Calculated properties

MoN (P63/mmc), +1.5% uniaxial strain along [0001] by MS2 => volume 10 Å³/atom [lab value: unstrained MoN (P63mc): volume 10.01 Å³/atom (diffraction)]
CuAl$_5$O$_8$ (F$\bar{4}$3m) by PBEsol+D3(BJ) => volume 9 Å³/atom
Hf$_2$PtS$_6$ (P$\bar{3}$m1) by rVV10 => volume 22 Å³/atom
gamma''-NbNi3 (I4/mmm), +0.5% uniaxial strain along [110] by r2SCAN => volume 12 Å³/atom [lab value: unstrained NbNi3 (I4/mmm): volume 12.14 Å³/atom (diffraction)]
Pb$_2$HgZnS$_4$ (P3m1) by AM05 => volume 28 Å³/atom
MnGa$_2$S$_2$Se$_2$ (P1) by r2SCAN => volume 24 Å³/atom
Hf$_2$ZrRh (P4/mmm) by PET-OMAD-S (machine-learned potential) => volume 19 Å³/atom
ScLiS2 (R3m) by MACE-MPA-0 (machine-learned potential) => volume 20 Å³/atom
Tl2Ga2AlN5 (R3m) by PBEsol => volume 13 Å³/atom
Ge$_3$SiO$_8$ (P2/m) by PET-OMAD-S (machine-learned potential) => volume 9 Å³/atom
WAlO$_4$ (Cmmm) by r2SCAN => volume 10 Å³/atom [lab value: WAlO4 (C2/m): volume 9.78 Å³/atom (diffraction)]
PbHfO3 (Cm) by r2SCAN => volume 14 Å³/atom [lab value: PbHfO3 (Pbam): volume 13.97 Å³/atom (diffraction)]
TaCo$_2$B$_4$ (Immm) by r2SCAN => volume 8 Å³/atom
MnOsAl (P4/nmm), +2% uniaxial strain along [100] by PET-OMat-S (machine-learned potential) => volume 13 Å³/atom
Hg$_6$Se$_4$TeS (Cm) by vdW-DF-C09 => volume 30 Å³/atom
ZnSiO$_3$ ilmenite by BEEF-vdW => volume 9 Å³/atom [lab value: ZnSiO3 (C2/c): volume 11.05 Å³/atom (diffraction)]
Pd$_2$AgCu$_3$ (P4/mmm) by PET-OMAD-S (machine-learned potential) => volume 13 Å³/atom
InGa$_2$Al$_3$P$_6$ (P3m1) by PBEsol => volume 21 Å³/atom
BaZn$_2$SiGe (Imm2) by mBEEF => volume 21 Å³/atom
Sn7Si (R3m), -0.75% biaxial strain in the (11-20) plane by PET-OMAD-S (machine-learned potential) => volume 32 Å³/atom
Ca3BPO3 (P63/mmc) by r2SCAN => volume 16 Å³/atom
Ga$_2$SbN$_2$As (P3m1) by PBEsol => volume 17 Å³/atom
η-Ti$_3$N$_2$ by GFN1-xTB (tight binding) => volume 11 Å³/atom
Pt$_3$Au$_6$ZnHg$_2$ (Cmm2) by r2SCAN+D3(BJ) => volume 17 Å³/atom